Calculated properties

formula, symmetry, case, theory, remark, result, observed
zinc-blende gallium monoarsenide, No. 216, +2.4% [111] uniaxial strain, GFN1-xTB (tight binding), -, volume 24.4 Å³/atom, unstrained GaAs (F-43m): volume = 22.59 Å³/atom (diffraction)
MgGePN, No. 24, -, PET-OMAD-S (machine-learned potential), -, transverse speed of sound in a polycrystal 3.247 km/s; elastic Debye temperature 428.6 K, -
CdHg3TeSe3, No. 8, -, DFT-PBEsol, -, energy of formation -0.27 eV/atom, -
Mg3Zn3S2TeSe3, Cm, -, DFT-PBEsol, -, shear modulus (Hill average) 20.46 GPa; Young's modulus (Hill average) 54.64 GPa; highest zone-centre vibration of the computed cell 359.5 cm⁻¹; energy of mixing from Mg3Zn3S2Te4 and Mg3Zn3S2Se4 in the Cm structure 0.556 meV/atom; Poisson's ratio (Hill average) 0.336; longitudinal speed of sound in a polycrystal 4.528 km/s, -
vanadium monoboride (VB), No. 62, -, DFT (r2SCAN), -, volume 9.0 Å³/atom, VB (Cmcm): volume = 9.43 Å³/atom (diffraction)
CuAu-ordered Ga0.5Al0.5N, -, 16 GPa, DFT-PBEsol, -, lattice constant a 3.070 Å; lattice constant c 4.315 Å; density 5.092 g/cm³; mean distance to the nearest neighbour 1.864 Å; shortest distance from Ga to its first shell of neighbours 1.902 Å; longest distance from Ga to its first shell of neighbours 1.902 Å, -
MnP-type nickel monosilicide, No. 62, +2.25% [010] uniaxial strain, DFT-PBEsol, -, phonon-limited resistivity at 300 K 8.2 μΩ cm, unstrained NiSi (Pnma): resistivity = 14 μΩ cm
SnO2, P1, -, HISS, -, calculated smallest direct gap 5.166 eV, SnO2 (P42/mnm): band gap = 3.6 eV (bulk)
ScGaAl2N4, Cmmm, +1% biaxial strain in the (100) plane, mBEEF, -, calculated band gap 2.75 eV, -
MgGdPtGe2, I-4m2, -, DFT-PBEsol, -, bulk modulus 105 GPa, -
HfIrCu, No. 63, -, hybrid DFT (HSE06), -, volume 16.2 Å³/atom, -
ordered CdS0.5Te0.5, No. 166, -, DFT (r2SCAN), -, density 6.636 g/cm³; mean distance to the nearest neighbour 2.860 Å; lattice constant a 4.070 Å; lattice constant c 40.24 Å; mean distance from the Cd site to its 6 nearest neighbours 2.890 Å, -
α-Ti, P63/mmc, +0.5% biaxial strain in the (10-10) plane, hybrid DFT (HSE06), -, density of states within about 0.2 eV of the Fermi level 0.554 states/eV per atom; mean Fermi velocity 4.276 10⁵ m/s, -
CaCuPtSi2, No. 119, +1.2% (001) biaxial strain, rVV10, -, calculated band gap 0.00 eV, -
chromium disilicide (CrSi2), No. 70, -, hybrid DFT (HSE06), -, calculated band gap 0.75 eV, "CrSi2 (hexagonal): band gap = 0.35 eV (indirect, optical measurements)"
NaAlSnTeSe3, No. 1, 2 GPa, HSE12, -, calculated band gap 2.93 eV, -
Ga4PAsSb2, No. 115, -, SevenNet-l3i5 (machine-learned potential), -, lowest optical phonon at the zone centre (negative if imaginary) 55.12 cm⁻¹, -
KMgN3O6, R3, -, SevenNet-0 (machine-learned potential), -, shear modulus (Hill average) 9.67 GPa; Young's modulus (Hill average) 25.32 GPa; elastic constant C11 31.27 GPa; elastic constant C12 14.58 GPa; elastic constant C13 18.16 GPa; elastic constant C33 36.10 GPa, -
Hf2TiN2, No. 160, -, hybrid DFT (HSE06), doubtful: it includes the strain energy of another functional's geometry, energy of formation -1.35 eV/atom, -
Hg2ZnSSe2, No. 156, -, DFT-PBEsol, -, shear modulus (Hill average) 17.02 GPa; Young's modulus (Hill average) 46.38 GPa; elastic constant C11 74.31 GPa; elastic constant C12 44.65 GPa; elastic constant C13 41.96 GPa; elastic constant C33 105.8 GPa, -
CdMgSTe, No. 25, -0.75% (100) biaxial strain, DFT (r2SCAN), doubtful: a label or description may not fit the structure that was computed, lattice constant a 4.318 Å; lattice constant b 4.405 Å; strain normal to the (100) plane 0.717 %, -
4H hexagonal metallic silver, -, -2% (0001) biaxial strain, EAM (force field), -, "energy relative to the unstrained cell 9.259 meV/atom; mean in-plane stress, positive in tension -4.588 GPa", -
W5Pt, No. 65, -, DFT (r2SCAN), without LO-TO splitting, top optical phonon 202 cm-1, -
Li2ZnSiTe4, No. 121, -, hybrid DFT (HSE06), -, volume 28.9 Å³/atom, -
LiFeBr4, I-4, -, hybrid DFT (HSE06), -, volume 35.0 Å³/atom, -
ZnIn2GeO6, R3, -, hybrid DFT (HSE06), -, calculated smallest direct gap 3.356 eV, -
rock-salt strontium monosulfide, -, -, DFT (r2SCAN), -, volume 27.6 Å³/atom, volume = 27.14 Å³/atom (diffraction)
ordered In0.25Al0.75N, No. 156, -, hybrid DFT (HSE06), -, calculated band gap 2.59 eV, -
SrCaBi2O6, R3, "-2.25% biaxial strain in the (10-10) plane, other dimensions held", revPBE0, -, "calculated smallest direct gap 4.510 eV; energy relative to the unstrained cell 9.238 meV/atom; mean in-plane stress, positive in tension -4.502 GPa", -
Sc3Ti3W2Zn4, No. 139, -, optB88-vdW, -, net moment 0.08 μB/atom, -
AuAlSeS, No. 3, -, DFT (r2SCAN), -, volume 20.3 Å³/atom, -
Y3SnAs4, No. 221, -, OFR2, doubtful: it includes the strain energy of another functional's geometry, energy of formation -1.23 eV/atom, -